K2CdF2Cl2 [P4/mmm]
functional: r²SCAN+D3(BJ)
calculated Eg (direct): 4.788 eV

CuGaI4 [P2/m]
functional: PBE+D3(BJ)
compression modulus: 22 GPa

KHgCl3 [Pm-3m]
functional: DFT-PBE
crystallographic density Dx: 3.776 g/cm3
average distance from each atom to its closest neighbor: 2.891 Å
a-axis length: 5.339 Å
average nearest-neighbor distance at the 6-coordinate Hg site: 2.669 Å

BiCoO3 [R3c], -1% biaxial strain parallel to (0001)
functional: DFT (LDA)
remark: doubtful: the average over energy may be far from the value at the Fermi level itself, and can even change the other way
DOS within ~0.2 eV of EF: 0.353 states/eV per atom

ordered Mg0.25Cd0.75S0.375Se0.625 [Cm], +1% biaxial strain parallel to (001)
functional: DFT-PBE
mh* (harmonic average over directions): 0.355 m0
strain energy: 0.965 meV per atom
average in-plane stress (tensile positive): 0.654 GPa

ordered Al0.25Ga0.75N [P3m1]
functional: PET-OMat-S (machine-learned potential)
average volume per atom: 11.5 A^3/atom

CaCu5-type LaCo5
functional: MACE-MPA-0 (machine-learned potential)
average volume per atom: 14.6 A^3/atom
experiment: volume = 14.96 Å³/atom (diffraction)

HfO2 [P42/nmc]
functional: WC
calculated VBM–CBM gap: 4.68 eV
experiment: HfO2 (phase not stated): band gap = 6.0 eV

CuPt-ordered InAs0.5Sb0.5 [R3m], +1% biaxial strain parallel to (10-10)
functional: CHGNet 0.3.0 (machine-learned potential)
average volume per atom: 32.7 A^3/atom

FePt2Ni9 [P4/mmm]
functional: DFT-PBEsol
DOS within ~0.4 eV of EF: 1.290 states/eV per atom
spin polarization ratio near the Fermi energy: -56.14 %
largest local magnetic moment (spin contribution): 2.954 μ_B

Rh5B4 [P63/mmc], under an applied pressure of 20 GPa
functional: DFT-PBE
DOS within ~0.4 eV of EF: 0.305 states/eV per atom

vacancy-ordered double perovskite Cs2WCl6
functional: DFT-PBEsol
DOS within ~0.2 eV of EF: 1.326 states/eV per atom

fcc Co
functional: DFT-PBE
DOS within ~0.2 eV of EF: 1.087 states/eV per atom
⟨vF⟩: 3.897 10⁵ m/s
largest local magnetic moment (spin contribution): 1.663 μ_B
experiment: Co (cubic close-packed (fcc), nanocrystalline, Fm-3m): ordered moment = 1.8 μB (film, 21.6 nm, for Co, 300 K, SQUID magnetometry)

Co5Ni [P2/m]
functional: DFT (LDA)
DOS within ~0.2 eV of EF: 1.121 states/eV per atom
spin polarization ratio near the Fermi energy: -68.32 %
largest local magnetic moment (spin contribution): 1.618 μ_B

Mg2PbBiBr3 [P4/mmm]
functional: DFT (LDA)
DOS within ~0.2 eV of EF: 0.146 states/eV per atom

RhCo [P-6m2]
functional: DFT-PBEsol
magnetic moment: 1.18 μB/atom

TiAl [P-6m2]
functional: DFT-PBE
remark: without LO-TO splitting
highest-frequency Γ mode without LO–TO splitting: 336 cm-1

B6N5P [P-62m], at 3 GPa
functional: HSE06@PBE
calculated Eg (direct): 1.463 eV

cubic SrTiO3 [Pm-3m], +2% biaxial strain in (001), no Poisson relaxation
functional: PBEsol+SOC
calculated VBM–CBM gap: 1.79 eV
experiment: unstrained SrTiO3 (Pm-3m): band gap = 3.2 eV (powder, photoelectrochemical photocurrent spectrum)

MgCd3Zn3O7 [Cm]
functional: MACE-MPA-0 (machine-learned potential)
average volume per atom: 14.1 A^3/atom

Cu6SeS5 [P3m1]
functional: PBE+D3(BJ)
DOS within ~0.4 eV of EF: 0.335 states/eV per atom

Mn2PtNi5 [Pmmm], on the lattice of Mn2CoNi5
functional: DFT-PBE
calculated VBM–CBM gap: 0.00 eV

ordered Ba0.5Sr0.5HfO3 [P4/mmm], -3% biaxial strain parallel to (001)
functional: DFT-r2SCAN
calculated Eg (direct): 4.431 eV

Pb2CdI6 [P3m1]
functional: HSE06@PBE
calculated VBM–CBM gap: 2.65 eV

Sn3S5Se [P3m1], under an applied pressure of 1 GPa
functional: HSE06@PBE
calculated Eg (direct): 1.945 eV

4H-Ag [P63/mmc], relaxed from P63/mmc
functional: DFT-PBE
average volume per atom: 17.9 A^3/atom
experiment: volume = 18.04 Å³/atom (diffraction)

In2S3, nanosheet
functional: PBE+D4
average electron effective mass: 0.26 m0

Ir2CoAl [P3m1]
functional: PET-OMat-S (machine-learned potential)
compression modulus: 224 GPa

Ba2SrTi3O9 [P4mm], +0.5% biaxial strain parallel to (100)
functional: DFT-PBE
average electron effective mass: 0.64 m0

SrPbSn2O6 [P4/mmm]
functional: SevenNet-0 (machine-learned potential)
single-crystal elastic constant C44: 70.30 GPa
ν (Hill average): 0.269
longitudinal acoustic velocity (polycrystalline average): 5.779 km s⁻¹
aggregate shear-wave velocity VS: 3.249 km s⁻¹
ΘD (elastic): 447.0 K

Zr2HfO6 [I4/mmm], under an applied pressure of 1.5 GPa
functional: vdW-DF-cx
average volume per atom: 10.8 A^3/atom

ordered In0.8Ga0.2N [R-3m]
functional: PET-MAD-S 1.6 (machine-learned potential)
polycrystalline shear modulus in the Voigt-Reuss-Hill approximation: 89.93 GPa
modulus of elasticity (Hill average): 234.0 GPa
single-crystal elastic constant C11: 330.5 GPa
single-crystal elastic constant C12: 157.8 GPa
single-crystal elastic constant C13: 98.37 GPa
single-crystal elastic constant C33: 391.0 GPa